{"formula": "cubic barium zirconium oxide", "case": "at 8 GPa, starting from the Amm2 structure", "xc": "HSE06@PBE", "computed electronic band gap [eV]": 5.1, "measured": "BaZrO3 (perovskite, Pm-3m) at ambient pressure: band gap = 5.0 eV (powder, optical spectroscopy)"}
{"formula": "orthorhombic Ta2F", "sg": "Fmmm", "xc": "PET-MAD-S 1.6 (machine-learned potential)", "remark": "without LO-TO splitting", "highest-frequency Γ mode without LO–TO splitting [cm^-1]": 472}
{"formula": "monoclinic IrCoNi2Si4", "sg": "Pm", "xc": "PET-OMat-S (machine-learned potential)", "atomic volume [Å^3/atom]": 13}
{"formula": "orthorhombic Te2MoO9", "sg": "Cmmm", "xc": "HSE06", "computed direct gap Eg,dir [eV]": 2.437}